Compound & Space group & Case & Functional & Calculated band gap Eg [eV] & lab value \\
\hline
Al2MoO6 (aluminum molybdenum oxide) & P-31m, No. 162 & - & HSE06@PBE & 3.38 & - \\
W3MoSe6Te2 & Pmm2 & +1% uniaxial strain along [001] & r2SCAN & 0.84 & - \\
palladium(II) bromide & C2/c, No. 15 & - & PBE+D3(BJ) & 0.49 & - \\
ordered InP0.5As0.5 & P-4m2, No. 115 & ε_biax = +1% in the (100) plane & LDA & 0.00 & - \\
Ta2NbMoC4 (tantalum niobium molybdenum carbide) & C2/m, No. 12 & - & TPSS & 0.00 & - \\
MnNiF4 (manganese nickel fluoride) & Cmmm, No. 65 & -2.4% [100] uniaxial strain & PBEsol & 0.52 & - \\
Al2 In4 N5 P1 & P3m1, No. 156 & - & HSEsol & 0.00 & - \\
TiWO5 (titanium tungsten oxide) & Pmc21, No. 26 & - & PBEsol & 1.02 & - \\
As1 Bi1 Ga12 P6 Sb4 & Cm, No. 8 & - & PBEsol & 0.00 & - \\
Ba2BiTaO6 (barium bismuth tantalum oxide) & Pmm2, No. 25 & - & LDA & 1.81 & Ba2BiTaO6 (R-3): band gap 3.2 eV (film, 40 nm, optical absorption) \\
C3 Ge1 Mo3 Sn1 & P3m1, No. 156 & - & rVV10 & 0.00 & - \\
MgHgI4 & P-4m2 & -0.75% biaxial strain in the (001) plane & HSE06@PBE & 2.71 & - \\
PbAs2S4 & Pnma & - & HSE06 & 1.38 & - \\
S7 Se1 V1 W3 & P3m1, No. 156 & - & optB88-vdW & 0.00 & - \\
L12 Fe3Pd & Pm-3m & - & r²SCAN+rVV10 & 0.00 & - \\
cubic strontium titanate & - & ε_biax = +2% in the (001) plane & HSE06 & 3.08 & unstrained SrTiO3 (cubic perovskite, Pm-3m): band gap 3.2 eV \\
BiAlO3 & P4mm & - & LDA & 1.77 & - \\
beta-silicon nitride & P63/m, No. 176 & ε_biax = +2.25% in the (0001) plane & mBJ & 5.51 & unstrained Si3N4 (amorphous): band gap 5.0 eV (298 K) \\
ordered CdSe0.5Te0.5 & P-4m2, No. 115 & ε_biax = +2% in the (001) plane & HSE06@PBE & 1.18 & - \\
ordered CdS0.5Se0.5 & P3m1, No. 156 & +1.5% [0001] uniaxial strain & HSE06 & 1.74 & - \\
N1 Nb2 O1 P1 & P2/m, No. 10 & - & r2SCAN & 0.00 & - \\
PbCdTe2 (lead cadmium telluride) & Cm, No. 8 & - & rev-vdW-DF2 & 0.00 & - \\
Nb2 Se5 Te3 W2 & P3m1, No. 156 & biaxially strained by +1% in the (0001) plane, cell otherwise fixed & PBEsol & 0.00 & - \\
Co-Ni-Cu-Sn compound CoNiCuSn & P21/m, No. 11 & - & LDA & 0.00 & - \\
CdHgBe2Se4 (cadmium mercury beryllium selenide) & P3m1, No. 156 & with the lattice vectors of CdHgBe2S4 & PBEsol & 0.80 & - \\
Hg5 S2 Se1 Te2 & I4mm, No. 107 & - & MS2 & 0.00 & - \\
AlScO3 & P3m1 & - & r2SCAN & 4.33 & - \\
SnAl2HfO6 (tin aluminum hafnium oxide) & P4/mmm, No. 123 & - & WC & 1.62 & - \\
δ-molybdenum mononitride & P63mc, No. 186 & ε_biax = +2.25% in the (0001) plane & optB88-vdW & 0.00 & unstrained MoN (P63mc): band gap 0 eV (a metal, no gap) \\
γ-magnesium hydride & - & starting space group Pbcn & HSE06 & 4.73 & - \\
TaMoC2 (tantalum molybdenum carbide) & P-3m1, No. 164 & with the lattice vectors of TaNbC2 & revTPSS & 0.00 & - \\
BiGaO3 & C2/m & - & HSE06@PBE & 2.62 & - \\